Formula & Symmetry & measured & Method & Volume [Å3/atom] \\
\hline
RbRh2NbO6 & P6322 & - & r2SCAN+rVV10 & 16 \\
Cs2WBr6 & Fm-3m & volume 34.34 Å³/atom (diffraction) & r2SCAN+rVV10 & 34 \\
Be3SiB2 & Pn-3m & - & DFT-PBE & 9 \\
DyAs & Fm-3m & volume 24.14 Å³/atom (diffraction) & DFT-PBE & 25 \\